BEEF-vdW predicts that Ti3CN2 in P4/nmm has a calculated band gap of 0.0 eV.
HSE06 hybrid DFT gives a (100)-oriented film of Ti2Pd2In (ca. 11 Å thick, in the ordered crystal's own setting) a calculated band gap of 0.0 eV.
HSE06 hybrid DFT predicts that the (10-10) surface of CaZnSn in P63mc (16.0 Å film) has a calculated band gap of 0.0 eV.
HSE06+D3(BJ) predicts that a sheet of V2Te3 in C2/m (1 layer) has a calculated band gap of 0.0 eV.
HISS predicts that the (110) facet of SrWO4 in Cmc21 (11.2 Å thick layer) (remark: doubtful: the cells may differ in a second way, such as a distortion that only some of them made, so their differences needn't come from the stated change) has a calculated band gap of 5.4 eV.
SOGGA predicts that Co8Fe3Ru3Ni2 in Fmm2 has a calculated band gap of 0.0 eV.
HSE06 hybrid DFT gives V2ZnN in R-3m a calculated band gap of 0.0 eV.
HSEsol predicts that a (101)-oriented film of NbPd (around 9 Å thick, {111} surface in the parent cubic setting, substitutional Ta on the outermost Nb sites) has a calculated band gap of 0.0 eV.
TPSS gives La4B2O3N2 in Cm a calculated band gap of 0.0 eV.
HSE06 hybrid DFT gives the (001) facet of BaAgSbSe3 in P21/m (9.0 Å thick layer) a calculated band gap of 2.0 eV.
Experimentally, bulk RuAl2 (Fddd) has a band gap of 0.3 eV (polycrystal, 95% dense, Arrhenius fit of resistivity above 500 K). HSE06 hybrid DFT predicts that the (001) facet of TiSi2-type RuAl2 (11.0 Å thick layer) has a calculated band gap of 0.0 eV.
PBEsol+U+SOC predicts that ScInGaCrO6 in R3 has a calculated band gap of 2.6 eV.
HISS predicts that the (100) surface of Tl2MnSnTe4 in I-42m (8.4 Å film) (remark: not the ground state) has a calculated band gap of 1.6 eV.
r2SCAN+D3(BJ) predicts that Pt8AgPd3Ge4 in Cm has a calculated band gap of 0.0 eV.
HSE06+D3(BJ) gives Mo2Re2S5TeSe2 in Pm a calculated band gap of 0.0 eV.
r2SCAN+D3(BJ)-ATM+SOC predicts that the (110) facet of LiNbOsSn in F-43m (8.9 Å thick layer) has a calculated band gap of 0.0 eV.
HSE06 hybrid DFT gives the (101) facet of NbGa in I41/amd (10.7 Å thick layer) a calculated band gap of 0.0 eV.
PBEsol+D3(BJ) predicts that RbICl in Cmcm has a calculated band gap of 2.4 eV.
GGA-PBEsol predicts that InCo3N in Pm-3m has a calculated band gap of 0.0 eV.
HSEsol predicts that CaMgRu2O6 in P312 (remark: not the ground state; doubtful) has a calculated band gap of 0.7 eV.
HSE06 hybrid DFT predicts that the (001) surface of scheelite-type CsTcO4 in I41/a (3.5 Å film) (remark: doubtful) has a calculated band gap of 5.5 eV.
HSE06 hybrid DFT predicts that the (100) surface of Ge2STe in P21/m (17.3 Å film) (remark: doubtful: the cells may differ in a second way, such as a distortion that only some of them made, so their differences needn't come from the stated change) has a calculated band gap of 1.3 eV.
GGA-PBEsol predicts that the (110) facet of Fe4CoSi in P4/mmm (7.9 Å thick layer) has a calculated band gap of 0.0 eV.
When Mn2AlB2 (Cmmm) is measured, the band gap is 0 eV (metallic, no gap). PBEsol+DMFT predicts that Mn2AlB2 MAB phase in Cmmm has a calculated band gap of 0.0 eV.